At the DFT (r2SCAN) level, HgTlSbBr₆ (#149) shows an elastic stiffness coefficient c13 of 12.18 GPa, an elastic stiffness coefficient c33 of 14.77 GPa, an elastic stiffness coefficient c44 of 4.79 GPa, a Poisson's ratio (Hill) of 0.380, a polycrystalline longitudinal sound velocity of 2.042 km/s and a transverse wave speed c_T in a polycrystalline solid of 0.898 km/s.
According to DFT (LDA), V₂PtGe₄ (#166) has a density of states within about 0.2 eV of the Fermi energy of 0.906 states/eV per atom and a highest spin magnetic moment among all atomic sites of 0.000 Bohr magnetons.
At the PBEsol+DMFT level, Cu₂CaO₃ (#65) shows a largest screened d-shell local moment in the paramagnetic phase of 0.788 Bohr magnetons and a maximum short-time (τ = 0) d-shell moment of 0.917 Bohr magnetons.
According to DFT (r2SCAN), Ta8Cd (I4/mmm) has a density of states within about 0.2 eV of the Fermi energy of 0.829 states/eV per atom.
At the evGW0@PBEsol level, a 2D sheet of Mo₂WS₆ (both in-plane lattice constants changed by +4.5%) shows a calculated smallest direct gap of 1.780 eV.
At the hybrid DFT (HSE06) level, Ta3Au3Zn3Al2Ga (P-1) shows a density of states within about 0.4 eV of the Fermi energy of 0.325 states/eV per atom.
At the DFT-PBEsol level, Zr₆C₂O (#136) (cell parameters taken from Ti₆C₂O) shows a density of states within about 0.4 eV of the Fermi energy of 0.505 states/eV per atom.
When AgGaSe2 (I-42d) at ambient pressure is measured, the volume is 24.42 Å³/atom (diffraction). According to WC, chalcopyrite AgGaSe2 (I-42d) (at 1 GPa) has a V/N of 24.3 Å³ per atom.
At the DFT (r2SCAN) level, Mg3Ga2O6 (R3m) shows a V/N of 11.1 Å³ per atom.
At the hybrid DFT (HSE06) level, nickel molybdate (#63) (90° magnetic spiral) shows a magnetic moment of 0.00 Bohr magnetons per atom.
According to hybrid DFT (HSE06), Cu₂NaKTeSe (#164) has a calculated electronic band gap of 0.86 eV.
According to AM05, CuSr₂N₂O₈ (#12) has a magnetic moment of 0.00 Bohr magnetons per atom.
According to LC-ωPBE, TiCd₆O₈ (#225) (2 GPa) has a calculated smallest direct gap of 6.934 eV.
At the OFR2 level, VZn₂Se₄ (#82) shows a magnetic moment of 0.14 Bohr magnetons per atom.
According to DFT (r2SCAN), PbGeS₂ (#123) has a V/N of 23.6 Å³ per atom.
According to SCAN+rVV10, WMnSrO₆ (#149) has a directional harmonic mean hole mass ⟨1/m_h*⟩⁻¹ of 1.933 m_e and a highest spin magnetic moment among all atomic sites of 2.728 Bohr magnetons.
In experiments on Ga2U (P6/mmm), the saturation moment per atom is 0.903 μB (AlB2 type, magnetization). At the BEEF-vdW level, Ga₂U (#191) (remark: doubtful: the cell's symmetry or starting geometry may have kept it from a lower structure) shows a magnetic moment of 0.90 Bohr magnetons per atom.
According to DFT (r2SCAN), ZnNi₂Y (#51) (shear strain of +2.4% between the [100] and [001] directions) has a mean NN distance of 2.506 Å, a distance from nickel to the closest atom in its first coordination shell of 2.430 Å and a maximum first-shell bond length around nickel of 2.932 Å.
According to PET-OMat-S+D3(BJ) (machine-learned potential), TiW₂S₅Te (#8) (biaxially strained by +1% in the (001) plane, cell otherwise fixed) has a total energy per atom referenced to zero strain of 1.585 meV/atom and a ⟨σ_∥⟩ (tension positive) of 1.327 GPa.
At the DFT (LDA) level, Ag₃ZnCd₆Sr (#38) shows a density of states within about 0.4 eV of the Fermi energy of 0.400 states/eV per atom.
According to HSE06+D3, NaHO (#129) has a calculated smallest direct gap of 5.211 eV and a median optical transition energy of 13.09 eV.
According to DFT-PBEsol, ZrRuCoGa (P42/mmc) has a V/N of 14.3 Å³ per atom.
According to hybrid DFT (HSE06), Rb2ScSbS4 (P2/m) has a calculated smallest direct gap of 2.306 eV.
According to DFT (r2SCAN), Ti₄GeC₂Se (#187) (cell parameters taken from Ti₄SnC₂Se) has a mean NN distance of 2.322 Å and a mean bond length between the Ge site and its 12 nearest neighbours of 3.035 Å.